Task: estimate the revPBE0 result for Al$_{2}$SbBi in I$\bar{4}$2d.
Answer: volume per atom 31.0 Å³/atom

Task: estimate the r²SCAN result for Ca4AsSeSCl in I-4m2 (+0.5% uniaxial strain along [100]).
Answer: volume per atom 25.3 Å³/atom

Task: estimate the GGA-PBEsol result for AlBN$_{2}$ in P3m1 (+1% biaxial strain in the (0001) plane).
Answer: volume per atom 8.4 Å³/atom

Task: estimate the WC result for Ba2PbSrO4 in P4/mmm.
Answer: volume per atom 19.1 Å³/atom

Task: estimate the HSE result for In$_{4}$Sn intermetallic in C2/m (-1.5% biaxial strain in the (001) plane).
Answer: volume per atom 26.1 Å³/atom

Q: What does TM give for magnesium zinc oxide (MgZn$_{2}$O$_{3}$) in I$\bar{4}$m2?
A: The volume per atom is 11.9 Å³/atom.

Task: estimate the r²SCAN+D3(BJ) result for AlBP$_{2}$ in P$\bar{4}$m2 (-1% uniaxial strain along [110]).
Answer: volume per atom 15.6 Å³/atom

Q: What does GFN1-xTB (tight binding) give for ordered AlP$_{0.5}$As$_{0.5}$ in P$\bar{4}$m2 (at 8 GPa)?
A: The volume per atom is 19.6 Å³/atom.

Task: estimate the r²SCAN+D3(BJ) result for titanium molybdenum sulfide (TiMoS$_{4}$) in R3m.
Answer: volume per atom 18.3 Å³/atom

Q: What does GGA-PBEsol give for barium strontium zinc silicide (BaSrZnSi) in R3m?
A: The volume per atom is 33.2 Å³/atom.

Task: estimate the r²SCAN+SOC result for TaNbGe2Si2 in C2/m.
Answer: volume per atom 15.4 Å³/atom

Q: What does GGA-PBEsol give for Sc$_{2}$AsTe in P6$_{3}$/mmc (-1% biaxial strain in the (0001) plane)?
A: The volume per atom is 21.7 Å³/atom.

Q: What does rVV10 give for ordered Zr$_{0.5}$Ti$_{0.5}$Te$_{3}$ in Pm?
A: The volume per atom is 29.5 Å³/atom.

Task: estimate the GGA-PBEsol result for ScPtPdIn intermetallic in F$\bar{4}$3m (-1.2% biaxial strain in the (111) plane).
Answer: volume per atom 16.9 Å³/atom

Task: estimate the MACE-MPA-0 (machine-learned potential) result for Hf$_{2}$CCd in R3m.
Answer: volume per atom 17.7 Å³/atom

Task: estimate the r²SCAN result for ZrSc$_{2}$Al$_{9}$ intermetallic in P$\bar{3}$m1.
Answer: volume per atom 17.0 Å³/atom

Q: What does SevenNet-l3i5 (machine-learned potential) give for rubidium strontium iridium hydride (RbSrIrH$_{6}$) in F$\bar{4}$3m?
A: The volume per atom is 13.8 Å³/atom.

Q: What does GGA-PBEsol give for nickel oxide (NiO) in R$\bar{3}$m (-3% uniaxial strain along [1-100])?
A: The volume per atom is 8.7 Å³/atom.
In experiments on unstrained NiO (Fm-3m), the volume is 9.12 Å³/atom (diffraction).

Q: What does MS-B86bl give for strontium ruthenium nitride (Sr$_{2}$RuN$_{2}$) in I4/mmm?
A: The volume per atom is 19.8 Å³/atom.

Task: estimate the HSE03 result for ZrPtNi4 in F-43m (at 2.5 GPa).
Answer: volume per atom 12.5 Å³/atom

Task: estimate the HSE result for strontium lanthanum gold phosphide (SrLaAu$_{2}$P$_{2}$) in P$\bar{3}$m1 (-3.6% uniaxial strain along [11-20]).
Answer: volume per atom 22.4 Å³/atom

Task: estimate the r²SCAN result for potassium copper oxide (KCuO) in I4/mmm.
Answer: volume per atom 19.5 Å³/atom
When it is measured, the volume is 19.82 Å³/atom (diffraction).

Task: estimate the r²SCAN result for ordered LiI$_{0.25}$Cl$_{0.25}$Br$_{0.5}$ in I$\bar{4}$.
Answer: volume per atom 25.6 Å³/atom

Q: What does GGA-PBEsol give for La2RhAu in R3m?
A: The volume per atom is 26.7 Å³/atom.